[r²SCAN+rVV10] monoclinic AsPO4 (P2_1/m): calculated minimum direct energy gap = 5.29 eV
[HSE06] cubic Ba2YbRuO6 (Fm-3m): calculated minimum direct energy gap = 2.32 eV
[HSE06] monoclinic Na2Zn(PO4)(OH) (P2_1/c): calculated minimum direct energy gap = 5.64 eV, calculated E_g (with SOC) = 5.62 eV
[r²SCAN+U] monoclinic K3UCl7 (Cm): calculated minimum direct energy gap = 1.76 eV, calculated E_g (with SOC) = 1.53 eV
[HSE06] triclinic C18H26N2O10P2 (P-1): calculated minimum direct energy gap = 4.69 eV, calculated E_g (with SOC) = 4.66 eV
[HSE06] monoclinic KGdGeSe4 (P2_1): calculated minimum direct energy gap = 2.59 eV
[HSE06] monoclinic C5H9NO2PbS (P2_1): calculated minimum direct energy gap = 4.39 eV, calculated E_g (with SOC) = 3.70 eV, calculated lowest direct bandgap including spin-orbit interaction = 3.78 eV
[HSE06] rhombohedral La2MnSnO6 (R-3): calculated minimum direct energy gap = 3.46 eV, calculated E_g (with SOC) = 3.46 eV
[HSE06] K2BaPbF8 (P2/m): calculated minimum direct energy gap = 4.04 eV, calculated E_g (with SOC) = 4.04 eV, calculated lowest direct bandgap including spin-orbit interaction = 4.04 eV
[HSE06] rhombohedral Zn2P2S6 (zinc phosphorus trisulfide) (R-3): calculated minimum direct energy gap = 3.60 eV, calculated E_g (with SOC) = 3.23 eV; vs experiment: Zn2P2S6 (C2/m): band gap = 3.5 eV
[r²SCAN+U+rVV10] K5VI8 (Cmmm): calculated minimum direct energy gap = 1.37 eV, calculated E_g (with SOC) = 1.17 eV
[HSE06] orthorhombic Sc3C2F (Immm): calculated minimum direct energy gap = 0.58 eV, calculated E_g (with SOC) = 0.30 eV, calculated lowest direct bandgap including spin-orbit interaction = 0.58 eV